Simulation summary

AlCu$_2$Ni$_3$ in #164
functional: EAM (force field)
remark: without LO-TO splitting
top zone-centre optical mode: 339 cm^-1

ReNb$_8$N$_9$ in #160, well-separated dopants
functional: HSEsol
density of electronic states g(E) within roughly 0.4 eV on either side of the Fermi level: 0.228 states/eV per atom

(001)-oriented Al$_2$V$_5$ surface in #12, 6.6 Å thin film
functional: DFT-r2SCAN
density of electronic states g(E) within roughly 0.2 eV on either side of the Fermi level: 1.145 states/eV per atom

(100)-oriented Ga$_2$AgPtSr surface in #129, 8.8 Å thin film
functional: DFT-PBEsol
surface energy σ: 1.00 J/m2

Sc3NO3 in P21/m
functional: MACE-MPA-0 (machine-learned potential)
G$_{VRH}$: 84.46 GPa
isotropic Young's modulus in the Voigt–Reuss–Hill (VRH) scheme: 215.5 GPa
Voigt-Reuss-Hill Poisson ratio ν$_{VRH}$: 0.276
v$_L$ (polycrystal): 8.273 km/s
shear sound speed (polycrystalline): 4.605 km/s
θ$_D$ from elastic constants: 672.0 K

strontium titanium trioxide in #74, Sb dopant on a Ti site (Sb$_\text{Ti}$), 1 of 6 replaced
functional: DFT-HSE06
theoretical largest gap near E$_F$: 3.689 eV
theoretical energy of the lowest unoccupied state relative to the highest occupied state: 0.000 eV
observed: undoped SrTiO3 (Pm-3m): band gap = 3.2 eV (powder, photoelectrochemical photocurrent spectrum)

Sc3S2 in R-3m, neutral S vacancy, 35-atom cell, Sc-rich
functional: DFT-PBEsol
formation energy E$_f$: 0.16 eV

half-Heusler PtTiGe in #216, Pb dopant on a Ge site (Pb$_\text{Ge}$), 1 of 8 replaced
functional: DFT-HSE06
remark: doubtful: it includes the strain energy of another functional's geometry
energy of substitution: 1.47 eV

Ag$_2$Zn$_2$Cd$_6$Sr in #38
functional: MS-B86bl
density of electronic states g(E) within roughly 0.4 eV on either side of the Fermi level: 0.379 states/eV per atom

TlScSe$_2$ in #166
functional: DFT-HSE06
cell volume per atom: 26.2 Å^3/atom

Zr3TiC2Sn2 in P3m1, neutral Sn-on-Ti antisite, 32-atom cell, from the pure elements
functional: DFT-PBEsol
formation energy E$_f$: 4.04 eV

(001)-oriented TiHf$_2$O$_6$ surface in #136, 9.4 Å thin film
functional: DFT-HSE06
electron affinity χ: 1.61 eV

ScNbP in Pnma
functional: DFT-PBEsol
cell volume per atom: 16.6 Å^3/atom

4H-BaRuO3 in P63/mmc
functional: DFT-r2SCAN
a-axis lattice constant: 5.733 angstrom
lattice parameter c: 9.469 angstrom
observed: a = 5.73, c = 9.5 Å (4H, ceramic)

Co$_6$Hf$_2$B in #123
functional: r²SCAN+rVV10
density of electronic states g(E) within roughly 0.4 eV on either side of the Fermi level: 0.499 states/eV per atom
spin polarisation of the electronic states near the Fermi level: -70.14 %
highest spin moment of any atom: 0.880 Bohr magnetons

Ga$_4$Ni$_3$RuY$_2$ in #115, Zn dopant on a Ga site (Zn$_\text{Ga}$) (site 2 of 3), 1 of 16 replaced
functional: HSE12s
remark: doubtful: the cell isn't fully relaxed
density of electronic states g(E) within roughly 0.4 eV on either side of the Fermi level: 0.413 states/eV per atom